The (100) facet of MnNiCu2 (I-4m2) (thickness t = 5.4 Å) was studied in GGA-PBEsol, where its calculated Eg equals 0.00 eV.
Within PBEsol+DMFT, MgFeIr2 (Fm-3m) is found to have a calculated Eg of 0.00 eV.
Within r2SCAN+D3(BJ), the (100) surface of Cu2AlBSe4 (I-4) (13.4 Å film) is found to have a calculated Eg of 0.80 eV.
Sc2Pd4Zn3 (C2/m) was studied in WC, where its calculated Eg equals 0.00 eV.
The (10-10) surface of MgYAl4 (P-3m1) (4.8 Å film) was studied in HSEsol, where its calculated Eg equals 0.00 eV.
The (100) surface of MoNi2Si2 (P4/mbm) (10.1 Å film) was studied in r²SCAN, where its calculated Eg equals 0.00 eV.
The (100) facet of LaRuNAs (P4/nmm) (thickness t = 8.1 Å) was studied in MVS, where its calculated Eg equals 0.00 eV.
Within mBEEF, zinc metastannate (Pnc2) is found to have a calculated Eg of 1.64 eV. In experiments on ZnSnO3 (R-3), the optical gap is 3.7 eV (at an unstated temperature, by optical absorption).
The (10-10) facet of La2RuCo3 (P6_3/mmc) (thickness t = 13.3 Å) was studied in HSE, where its calculated Eg equals 0.00 eV.
CsRbPdH4 (P-4n2) was studied in SCAN, where its calculated Eg equals 3.27 eV.
Within GGA-PBEsol, the (11-20) surface of InZnVF6 (P312) (8.0 Å film) (remark: doubtful: the gap is so narrow that the bands may be crossed or inverted) is found to have a calculated Eg of 0.10 eV.
Within HSE, AgAu3Al4O8 (Imm2) is found to have a calculated Eg of 1.79 eV.
InGeS3 (P-31m) was studied in r2SCAN+D3(BJ), where its calculated Eg equals 1.47 eV.
Within r2SCAN+SOC, CaY2Ag6 (P6/mmm) is found to have a calculated Eg of 0.00 eV.
Sr2CaPbSe4 (P2/m) was studied in GGA-PBEsol, where its calculated Eg equals 2.06 eV.
Within HSE, the (010) facet of Sc5MoN6 (C2/m) (thickness t = 4.7 Å) is found to have a calculated Eg of 0.00 eV.
Within HISS, the (010) surface of SnSiGe2 (Pmc21) (7.1 Å film, hydrogen-capped) is found to have a calculated Eg of 1.45 eV.
Ba2CuZn (Amm2) was studied in v2-sregTM, where its calculated Eg equals 0.00 eV.
Within v2-sregTM, the (110) facet of Mg3RhCu2 (P4/mmm) (thickness t = 8.9 Å) is found to have a calculated Eg of 0.00 eV.
Within HISS, the (11-20) facet of ordered In0.2Al0.8P0.8As0.2 (R3m) (thickness t = 5.9 Å) is found to have a calculated Eg of 1.36 eV.
Within N12-SX, the (100) facet of In2GeTe6 (C2/c) (thickness t = 12.4 Å) is found to have a calculated Eg of 0.60 eV.
Within HISS+SOC, TaNi2Al3 (P4/mmm) is found to have a calculated Eg of 0.00 eV.
Within GGA-PBEsol, the (001) facet of PtSbSe (P2_13) (thickness t = 6.3 Å) is found to have a calculated Eg of 0.00 eV.
Within HSE03, HfNiGe (F-43m) is found to have a calculated Eg of 0.60 eV.
Within HSE, Pd2NiSiGe3 (Cm) is found to have a calculated Eg of 0.00 eV.
Within r2SCAN+SOC, the (110) facet of CaMgLaAg (P4mm) (thickness t = 8.0 Å) is found to have a calculated Eg of 0.00 eV.
Within DFT-LDA, the (10-10) facet of MnAl5 (P-62m) (thickness t = 12.1 Å) is found to have a calculated Eg of 0.00 eV.
A (11-20)-oriented film of ScCuO2 (roughly 10 Å in thickness, outermost Sc sites occupied by Y) was studied in HSEsol, where its calculated Eg equals 2.89 eV.
Ba2CoNiGa4 (P-1) was studied in HISS, where its calculated Eg equals 0.00 eV.
Within HSE12s+SOC, the (100) surface of TiRh2Si (I4/mmm) (3.9 Å film) is found to have a calculated Eg of 0.00 eV.
barium zirconate (I4/mcm) was studied in DD-RSH-CAM, where its calculated Eg equals 5.78 eV. In the lab, BaZrO3 (cubic perovskite, Pm-3m) shows a band gap of 5.33 eV.
Li4Ga4S4Te3Se (P1) was studied in B3LYP+SOC, where its calculated Eg equals 3.21 eV.